According to MACE-MPA-0+D3(BJ) (machine-learned potential), SnSi3O8 (C2) has a G_VRH of 23.92 GPa and a Hill-averaged Young's modulus of 44.90 GPa.
At the PET-MAD-S 1.6 (machine-learned potential) level, Al (Fm-3m) shows a G_VRH of 31.25 GPa, a Hill-averaged Young's modulus of 83.36 GPa, a stiffness matrix element C11 of 115.2 GPa, a stiffness matrix element C12 of 67.52 GPa and a stiffness matrix element C44 of 37.45 GPa. Measurements on it find a shear modulus of 26.1 GPa (fcc, polycrystal), a Young's modulus of 70 GPa (fcc), a C11 of 108.2 GPa (fcc, single crystal, 298 K), a C12 of 60.41 GPa (single crystal, 300 K) and a C44 of 28 GPa (fcc).